Computed values

Task: estimate the r²SCAN result for YAl [Cmcm, no. 63] (spin-paired calculation).
Answer: density ρ 3.76 g cm⁻³, cohesive energy 4.32 eV atom⁻¹ and N(E_F) 0.921 per eV per atom
Measurements on YAl (Cmcm) find a density of 3.921 g/cm³ (X-ray density).

Task: estimate the r²SCAN result for VFeAs2 [Pbcn, no. 60] (spin-paired calculation).
Answer: formation enthalpy -0.2 eV atom⁻¹

Task: estimate the r2SCANh result for SrZr(AsO4)2 [C2/m, no. 12].
Answer: calculated smallest direct band-gap energy E_g,dir 5.21 eV, density ρ 4.24 g cm⁻³ and formation energy ΔE_cp relative to the most competing phases 9 meV/atom

Task: estimate the r2SCAN+rVV10 result for SrPdF4 [I4/mcm].
Answer: K_0 77 GPa

Task: estimate the HSE result for Tm2O2S [P-3m1].
Answer: volume per atom 16 Å^3/atom
Measurements on it find a volume of 15.90 Å³/atom (diffraction).

Task: estimate the HSE result for MgZn2O3 [Cmc2_1, no. 36].
Answer: volume per atom 12 Å^3/atom

Q: What does r²SCAN give for a (101)-oriented surface of ScZr4N4 [C2/m, no. 12]?
A: The work function φ is 2.9 eV.

Q: What does r2SCAN+rVV10 give for sylvanite (AgAuTe4)?
A: The formation enthalpy is -0.1 eV atom⁻¹.

Task: estimate the r2SCAN+rVV10 result for interstitial O in SrZnBi2 [I4/mmm].
Answer: binding energy for single-O insertion 2.56 eV, V(host + one O atom) − V(host) 15.9 Å^3 and change in total magnetization of the cell upon insertion of one O atom 0.00 μ_B

Task: estimate the r²SCAN result for Y20FeSi11 [Amm2].
Answer: density ρ 4.49 g cm⁻³, formation energy ΔE_cp relative to the most competing phases 24 meV/atom, cohesive energy 5.02 eV atom⁻¹ and N(E_F) 0.41 per eV per atom

Q: What does r2SCAN+U give for MnSnTeO6 [P321, no. 150]?
A: The K_0 is 152 GPa.

Task: estimate the HSE result for La7Y24SnO48 [R-3, no. 148].
Answer: volume per atom 16 Å^3/atom

Q: What does r²SCAN give for Zr10Si3Sb3 [P-62m, no. 189]?
A: The formation enthalpy is -0.8 eV atom⁻¹.

Q: What does r2SCAN+rVV10 give for LiScBr4 [P2/c]?
A: The calculated monolayer E_g,dir − E_g is 0.12 eV, the depth of the highest occupied state below the vacuum level in an isolated layer is 7.60 eV, the work function difference ΔΦ between the two faces of a free-standing layer is 0.00 eV, the calculated bandgap difference ΔE_g (isolated layer minus bulk crystal) is 0.17 eV and the isolated-layer net areal moment density m/A is 0 μB per nm².

Task: estimate the r²SCAN result for interstitial C in HfZr4C5 [I4/mmm].
Answer: binding energy for single-C insertion -3.28 eV, V(host + one C atom) − V(host) 12.1 Å^3 and change in total magnetization of the cell upon insertion of one C atom 0.00 μ_B

Task: estimate the G0W0 with the Bethe-Salpeter equation (from r2SCAN) result for KLaTiO4 [P4/nmm].
Answer: lowest direct exciton energy (G0W0+BSE) 4.28 eV and calculated electron–hole binding energy counted in the optical gap E_opt 0.55 eV

Task: estimate the HSE result for magnesite (magnesium carbonate) [R-3c, no. 167].
Answer: calculated smallest direct band-gap energy E_g,dir 7.68 eV

Task: estimate the r²SCAN result for a (30-34)-oriented surface of Ho4Tl5 [P6_3/mcm, no. 193].
Answer: work function φ 3.6 eV

Q: What does r²SCAN give for RuGe53 [F-43m, no. 216]?
A: The formation enthalpy is 0.0 eV atom⁻¹.

Task: estimate the the single-layer tool (HSE06, on r2SCAN+rVV10's structure) result for indium(III) selenide [P-3m1, no. 164].
Answer: HSE06 band gap of the free-standing monolayer 1.11 eV

Q: What does RPBE give for the (100) surface of Na3Ti8O16 [Pm]?
A: The RPBE adsorption energy of H is -0.252 eV.

Task: estimate the r2SCAN+rVV10 result for PtCuSn2 [P-3m1, no. 164] (remark: with most of the surface rearranged).
Answer: elongation ratio of the Wulff shape 1.15, flatness of the equilibrium crystal habit 1, percentage area of the main crystallographic form in the equilibrium habit 31 %, average surface energy of the equilibrium crystal shape 1.272 J/m^2, formation energy of a 5 nm nanoparticle -0.146 eV atom⁻¹ and sphericity Ψ of the equilibrium particle shape 0.95

Q: What does r²SCAN give for LuY15Ge16O56 [R-3m]?
A: The net spin moment is 0.0 Bohr magnetons per atom.

Q: What does r²SCAN give for Sc2Ta3Ge4 [Pnma, no. 62]?
A: The shear modulus is 93 GPa and the modulus of elasticity is 233 GPa.